Calculated properties

* ordered ZnS0.25Se0.5Te0.25 [I-4, tetragonal], neutral Se antisite on the S site (SeS), 32 atoms per supercell, pure elements as reference: HSE06 hybrid DFT (remark: doubtful: it includes the strain energy of another functional's geometry) defect formation energy 0.13 eV
* ordered Hg0.6Zn0.4Se0.2Te0.8 [Imm2, orthorhombic]: Stillinger-Weber (force field) lowest Γ-point phonon frequency excluding acoustic modes (imaginary reported as negative) 32.68 cm⁻¹
* CaMg4Pd2 [P42/mnm], (001) surface, 11.0 Å film: r2SCAN+rVV10 work function Φ 3.79 eV
* Lu2Te3 (11-20) [R-3, rhombohedral], film 7.3 angstroms in thickness: r2SCAN meta-GGA VBM depth below vacuum 5.31 eV
* YNbO4 [P2/c, monoclinic]: DFT (PBEsol) average volume per atom 12.0 Å³ per atom [observed: YNbO4 (C2/c): volume = 12.22 Å³/atom (diffraction)]
* Yb2MnSe4 [I41/amd, tetragonal], Bi-on-Mn substitution (BiMn), 1 out of 4: DFT (PBEsol) (remark: doubtful) density of states within about 0.4 eV of the Fermi energy 2.647 states/eV per atom, spin polarization P close to the Fermi level 60.53 %, net spin magnetic moment per cell 8.176 Bohr magnetons
* Co3In7 [Im-3m, cubic], neutral Co antisite on the In site (CoIn) (7-fold site), indium-rich, 40 atoms/cell: DFT (PBEsol) defect formation energy 1.22 eV
* Ba2Ga2O5 [C2/m, monoclinic]: r2SCAN meta-GGA average volume per atom 15.0 Å³ per atom
* LaPdGeN [P4/nmm, tetragonal]: PET-OMat-S (machine-learned potential) average volume per atom 17.8 Å³ per atom
* Ba2CaPt7Al2 [C2/m], Ga substituting for Al, 1 in 6: HSE06 hybrid DFT density of states within about 0.4 eV of the Fermi energy 0.287 states/eV per atom
* NbSe2Cl2 [P-1, triclinic], free-standing 2D crystal, 1L: rVV10 energy of cleavage 0.31 J/m²
* Ta2WS5Se [Cm, monoclinic], free-standing 2D crystal, 1L: HSE06+D3(BJ) (remark: doubtful) work function Φ 5.96 eV
* TiPdNiAu (1 0 0) [I-4m2, tetragonal], film 11.5 angstroms in thickness: DFT (PBEsol) work function Φ 4.56 eV
* ordered NaNbSe1.5S0.5 [P3m1, trigonal], neutral interstitial S (S_i), 32-site supercell: HSE06 hybrid DFT maximum host-atom displacement 0.416 Å
* ordered Ta0.125Nb0.875As0.375P0.625 [C2, monoclinic], neutral As-site vacancy (VAs) (next to 4 Nb and 2 Ta), 32 atoms per supercell, pure elements as reference: HSE06 hybrid DFT (remark: doubtful: it includes the strain energy of another functional's geometry) defect formation energy 4.32 eV
* Ba3Ga2Al3 [P63/mmc, hexagonal], La-on-Ba substitution (LaBa) (14-fold site), 1 out of 12: DFT (PBEsol) substitution energy -0.48 eV